First-principles data

Crystal  Space group  Case  Functional  Remark  Result  experiment
KMgRhCl6  P312  in the unit cell of RbMgRhCl6  GW (G0W0 from HSE06)  -  calculated Eg^dir 5.098 eV  -
ordered In0.5Al0.5As0.5Sb0.5  Pmm2  at a pressure of 2 GPa  DFT-LDA  -  calculated Eg^dir 0.209 eV  -
ordered TlCd0.5Zn0.5F3  P4/mmm  at a pressure of 6 GPa  r2SCAN meta-GGA  -  calculated Eg^dir 4.448 eV  -
Cu3TaS2Te2  Cmm2  +3% uniaxial deformation along [010]  HISS+SOC  -  calculated Eg^dir 2.743 eV  -
gallium antimonate  F-43m  -  r²SCANh+SOC  -  calculated Eg^dir 3.739 eV  -
Sc3BiSe4Te2  Cm  -  HSE06 hybrid DFT  -  calculated Eg^dir 1.629 eV  -
magnesium oxide  P4_2/mnm  -  DFT-LDA  -  calculated Eg^dir 3.448 eV  MgO (Fm-3m): band gap = 7.8 eV (direct)
KSnH  Ama2  -3% biaxial strain in the (001) plane, other dimensions held  r2SCAN meta-GGA  -  calculated Eg^dir 0.530 eV  -
CuAgSO4  I-4  -  revM06  -  calculated Eg^dir 4.950 eV  -
ordered Hg0.5Zn0.5Te  P-4m2  biaxial ε∥ = +3%, (001) plane  evGW@r²SCAN  -  calculated Eg^dir 0.930 eV  -
Rb2PdS2  Immm  -0.5% uniaxial strain along [100]  HSE06 hybrid DFT  -  calculated Eg^dir 2.837 eV  -
K2GeBr4  C2/m  -  evGW0@r²SCAN  -  calculated Eg^dir 4.377 eV  -
Cu2CdPbS2Se2  Fmm2  -  HISS  doubtful  calculated Eg^dir 0.648 eV  -
ordered Zr0.5Ti0.5S3  Pm  [010]–[001] shear strain: +3.6%  DFT-LDA  -  calculated Eg^dir 0.523 eV  -
Ga5PAs4  Imm2  -  MGGAC  -  calculated Eg^dir 2.192 eV  Ga5PAs4 (alloy, F-43m): band gap = 1.62 eV (300 K)
lithium disulfide  P-1  -  HSE06 hybrid DFT  -  calculated Eg^dir 3.144 eV  -
chalcopyrite-type zinc germanium phosphide  -  biaxial ε∥ = +1.2%, (001) plane  HSE06 hybrid DFT  -  calculated Eg^dir 1.918 eV  unstrained ZnGeP2 (chalcopyrite, I-42d): smallest direct gap = 2.37 eV (298 K)
cubic cadmium telluride  -  -  HSE06 hybrid DFT  -  calculated Eg^dir 1.517 eV  band gap = 1.56 eV (0 K)
rubidium tellurate  I4/mmm  -  DFT-LDA  -  calculated Eg^dir 2.082 eV  -
MgBeSe2  Cm  -  HSE06 hybrid DFT  -  calculated Eg^dir 3.877 eV; hole effective mass (harmonic mean over directions) 0.482 m_e  -
SrCa2O3  P-3m1  at a pressure of 6 GPa  r2SCAN meta-GGA  -  calculated Eg^dir 4.168 eV  -
ordered LiMgAl0.5Ga0.5O3  C2  -  DD-r²SCANH  -  calculated Eg^dir 7.921 eV  -
TiZr2S3Se3  P3m1  -  DFT (PBEsol)  -  calculated Eg^dir 0.248 eV  -
HgS  R3m  -  HSE06 hybrid DFT  -  calculated Eg^dir 0.430 eV  HgS (cinnabar (alpha), P3121): band gap = 2.1 eV (direct)